## Ti4AuHgC2 (P-6m2)
PET-OMAD-S (machine-learned potential) results
remark: without LO-TO splitting
highest-frequency Γ mode without LO–TO splitting: 648 cm⁻¹

## PtPd3 intermetallic (#65)
PBEsol results
K_0: 227 GPa

## CsIF2 (R-3m)
PET-MAD-S 1.6 (machine-learned potential) results
C11: 20.67 GPa
C12: 9.48 GPa
C13: 10.42 GPa
C33: 17.56 GPa
C44: -1.74 GPa

## C7H4I2O (#4)
LDA results
conduction-band effective mass: 3.85 m_e

## NbMoAl6 intermetallic (#65)
OFR2 results
remark: doubtful: it includes the strain energy of another functional's geometry
formation energy: -0.37 eV/atom

## C4Cl3CoO4Ge (#146), at 0.5 GPa
r2SCAN+rVV10 results
calculated direct band gap: 3.324 eV

## Ba3NbFe2S9 (barium niobium iron sulfide) (#164), at 0.5 GPa
PBEsol results
density of states within about 0.4 eV of the Fermi energy: 0.556 states/eV per atom
DOS spin polarization near E_F: -31.65 %
largest atomic spin magnetic moment: 2.624 μB

## CuOI (#33)
PBEsol0 results
calculated electronic band gap: 1.07 eV

## V3Al2C2N3 (#160), -1% biaxial strain in the (10-10) plane
MACE-MPA-0 (machine-learned potential) results
volume per atom: 8.7 Å^3/atom

## hexagonal LiO (P63/mmc)
PBEsol+D3(BJ) results
volume per atom: 7.9 Å^3/atom
experimental value: volume = 8.37 Å³/atom (diffraction)

## La6Sb3PSe2 (C2/m), on the lattice of La6As3PSe2
HSE06 results
density of states within about 0.4 eV of the Fermi energy: 0.270 states/eV per atom

## CaBi2TiO6 (calcium bismuth titanium oxide) (#146), at 8 GPa
HSE06 results
calculated electronic band gap: 4.06 eV

## chalcopyrite magnesium silicon phosphide (#122), -1.5% uniaxial strain along [110]
PET-OMat-S (machine-learned potential) results
volume per atom: 21.1 Å^3/atom
experimental value: unstrained MgSiP2 (I-42d): volume = 20.65 Å³/atom (diffraction)

## Li5NBr2 (#71), -1.5% biaxial strain in the (001) plane
HSE06 results
calculated direct band gap: 3.635 eV
strain energy E_s: 2.045 meV atom⁻¹
⟨σ_∥⟩ (tension positive): -1.186 GPa

## Co2PtNi2Al5 (P4mm), P4mm order with 27% unlike pairs
mBEEF results
density of states within about 0.4 eV of the Fermi energy: 0.450 states/eV per atom

## TiPtGe (titanium platinum germanide) (#129), +2.25% biaxial strain in the (001) plane, other dimensions held
LDA (VWN) results
density of states within about 0.2 eV of the Fermi energy: 0.370 states/eV per atom